DFT results

trigonal BaBi$_{2}$O$_{6}$ in P$\bar{3}$1m, trigonal, start: r²SCAN by GW (G₀W₀@r2SCAN) → theoretical VBM–CBM gap 3.17 eV; vs expt.: optical gap 1.93 eV (diffuse reflectance)
cubic Ba$_{8}$ScZr$_{7}$O$_{24}$ in Pm$\bar{3}$m, cubic by r2SCAN0 → theoretical VBM–CBM gap 0.00 eV
8-MnP4 in C2/c by HSE → theoretical VBM–CBM gap 1.65 eV; vs expt.: band gap 0.28 eV (monoclinic 8-layer (8L), single crystal, thermal gap, twice the resistivity activation energy, resistivity vs temperature)
orthorhombic SrCaSi in Pnma, orthorhombic by HSE → theoretical VBM–CBM gap 0.85 eV
trigonal InGeSe$_{3}$ in P$\bar{3}$1m, trigonal by evGW0 → theoretical VBM–CBM gap 1.67 eV
cubic ordered Sr$_{0.75}$Ca$_{0.25}$O in Pm$\bar{3}$m, cubic by DD-r2SCANH with spin-orbit coupling → theoretical VBM–CBM gap 6.20 eV
triclinic Al$_{24}$RuB$_{7}$N$_{32}$ in P1, triclinic by HSE → theoretical VBM–CBM gap 2.35 eV
Sr3Ga2O6 in I4/mmm by QSGW → theoretical VBM–CBM gap 4.95 eV
trigonal PrRhBr in P$\bar{3}$m1, trigonal by r2SCAN+rVV10 (remark: 4f levels left out) → theoretical VBM–CBM gap 0.00 eV
tetragonal Zr$_{3}$SiO$_{8}$ in I$\bar{4}$2m, tetragonal by PBE0 → theoretical VBM–CBM gap 6.47 eV
rhombohedral Sb$_{8}$Te$_{9}$ in R$\bar{3}$m, rhombohedral by HSE → theoretical VBM–CBM gap 0.00 eV
triclinic BaCd$_{15}$Be$_{8}$O$_{24}$ in P1, triclinic by r2SCANh → theoretical VBM–CBM gap 2.12 eV
beta-Mg3As2 in P-3m1, no spin by r2SCAN+rVV10 → theoretical VBM–CBM gap 1.38 eV; vs expt.: Mg3As2 (cubic, Ia-3): band gap 2.6 eV
trigonal Bi$_{8}$NiGe$_{7}$Se$_{20}$ in P3m1, trigonal by HSE → theoretical VBM–CBM gap 0.93 eV
monoclinic ZnAs$_{2}$ by HSE → theoretical VBM–CBM gap 0.94 eV; vs expt.: band gap 1.05 eV (monoclinic, exciton optical spectroscopy)
cubic Cs$_{2}$SCl$_{6}$ in Fm$\bar{3}$m, cubic by HSE → theoretical VBM–CBM gap 2.93 eV